First-principles data

According to RPA on RPBE's orbitals, for r2SCAN+rVV10's lowest face, La2ZrN (Immm) has a surface energy in the random phase approximation of 0.73 J/m². According to r2SCAN+rVV10, a neutral Te monovacancy (VTe) in sulvanite-type copper tantalum telluride (under tellurium-rich conditions) has a ΔE_f of 3.93 eV. At the HSEsol level, Cs12Pb11GaBr24Cl12 (Cm) shows a density of 4.85 g cm⁻³ and a decomposition energy ΔE_d (compound minus competing phases) of 32 meV per atom. According to DFT (r2SCAN), the (103) surface of Sc4NiIr3 (I4/mmm) has a γ_surf of 1.98 J/m². According to DFT (r2SCAN), Bi8Sb7AsO32 (P-1, no. 2) has a net magnetic moment μ of 0.00 μB per atom. At the a hydrogen-like model (on r2SCAN's band mass) level, an interstitial H atom (H_i) in MgIn2N2 (magnesium indium nitride) (R-3m, no. 166) (remark: a hydrogen-like estimate) shows a donor level below the CBM of 0.00 eV and a depth ΔE of the deepest defect level from the closer of E_c and E_v of 0.00 eV. According to DFT (r2SCAN), Li3SrMnN3 (R-3) has a density of 3.67 g cm⁻³, a decomposition energy ΔE_d (compound minus competing phases) of -18 meV per atom and an E_coh of 3.78 eV per atom. According to r2SCAN+rVV10, MgZnTeSe (P3m1) has a theoretical band gap E_g of 2.23 eV. At the DFT (r2SCAN) level, half-Heusler FeTiTe shows a shear elastic modulus of 83 GPa and a tensile modulus of 212 GPa. According to DFT (r2SCAN), Cu16Fe8Si7AsSe32 (C2, no. 5) has a shear elastic modulus of 26 GPa and a tensile modulus of 69 GPa. At the rev-vdW-DF2 level, Ti2PSe2 (R-3m, no. 166) shows an E_form of -1.18 eV per atom. At the hybrid DFT (HSE06) level, Pb7SiO16 (Immm) shows a theoretical band gap E_g of 0.20 eV. At the HSE06+D3 level, Bi2SnTe4 (bismuth tin telluride) (R-3m, no. 166) shows an E_form of -0.27 eV per atom. As measured, Bi2SnTe4 (R-3m) has a formation enthalpy of -170.5 kJ/mol, or -0.2524 eV/atom (298 K, EMF). According to DFT (r2SCAN), GeCl (R-3m) has a shear elastic modulus of 9 GPa and a tensile modulus of 22 GPa. At the DD-r2SCANH with spin-orbit coupling level, hexagonal mercury monoxide shows a theoretical band gap E_g of 2.78 eV. In the lab, HgO (Pnma) shows a band gap of 2.2 eV (at an unstated temperature). At the DFT (r2SCAN) level, the Tm-Al compound Tm3Al4 (Cmcm, no. 63) shows a density of 6.50 g cm⁻³, a decomposition energy ΔE_d (compound minus competing phases) of 79 meV per atom and a N(E_F) of 0.61 per eV per atom. At the the study of doping limits (r2SCAN, against HSE06's band edges) level, Ti3O3N2 (Cmcm) shows an E_CBM − E_pin for n-type doping of 0.77 eV and a Fermi-level limit for hole doping, measured upward from the top of the valence band of 2.03 eV. According to r2SCAN, against HSE06's band edges, an interstitial Na atom (Na_i) in ZrMoO5 (zirconium molybdenum oxide) (C2/c, no. 15) has a donor level below the CBM of 0.82 eV and a depth ΔE of the deepest defect level from the closer of E_c and E_v of 0.82 eV. At the a search for surface states (r2SCAN) level, CdSiP2 (I-42d) (remark: may differ on a face or cut of like energy) shows a theoretical band gap narrowing due to unoccupied surface states of 0.35 eV, a theoretical in-gap extent of occupied surface states above the bulk VBM of 0.00 eV and a theoretical portion of the bandgap spanned by surface states of 0.35 eV. According to DFT (r2SCAN), the (10-14) surface of NaTlO2 (sodium thallium oxide) (R-3m, no. 166) has a γ_surf of 0.58 J/m². According to DFT (r2SCAN), Zr3N (zirconium nitride) (R-3c, no. 167) has a surface energy for the energetically favored orientation and termination of 1.74 J/m² and a work function ϕ of the energetically favoured termination of the easiest-to-form crystal face of 3.68 eV. At the the study of adsorption in HSE06 (starting from r2SCAN's structures) level, a (010)-oriented alpha-trizinc divanadate surface shows an E_ad of H using HSE06 of -0.65 eV. At the QSGW level, AgIn2AsTe2 (I-4m2, no. 119) shows a theoretical band gap E_g of 0.74 eV. According to DFT (r2SCAN), the (010) surface of tristrontium magnesium disilicate (Sr3MgSi2O8) (C2/c, no. 15) has a γ_surf of 1.18 J/m². According to DFT (r2SCAN), SrMg2Ga2N4 (strontium magnesium gallium nitride) (P4/m, no. 83) has a theoretical direct gap E_g^dir of 2.17 eV. At the r2SCAN+rVV10 level, PbTe3 (lead telluride) (P4/mmm, no. 123) shows a net magnetic moment μ of 0.00 μB per atom. According to RPBE, the (510) surface of Ni7Si3 (C2/m) has an adsorption energy of intact N2 (RPBE) of -0.24 eV. According to DFT (r2SCAN), a (010)-oriented MgSiAsP surface (Cc, no. 9) has a γ_surf of 0.81 J/m². At the hybrid DFT (HSE06) level, cubic double perovskite PMW shows a cell volume per atom of 12.6 Å3/atom. In the lab, Pb2MgWO6 (Pnma) shows a volume of 12.90 Å³/atom (diffraction). At the DFT (r2SCAN) level, a (112)-oriented KNaNdTaO5 surface (P4/nmm, no. 129) shows a γ_surf of 0.76 J/m². According to r2SCAN+rVV10, FeCd3In8Sn4As16 (I-4m2) has a cell volume per atom of 27.6 Å3/atom. According to DFT (r2SCAN), the (100) surface of Mg-Cd-Al compound Mg16CdAl12 (I-43m, no. 217) has an electron work function of 3.97 eV.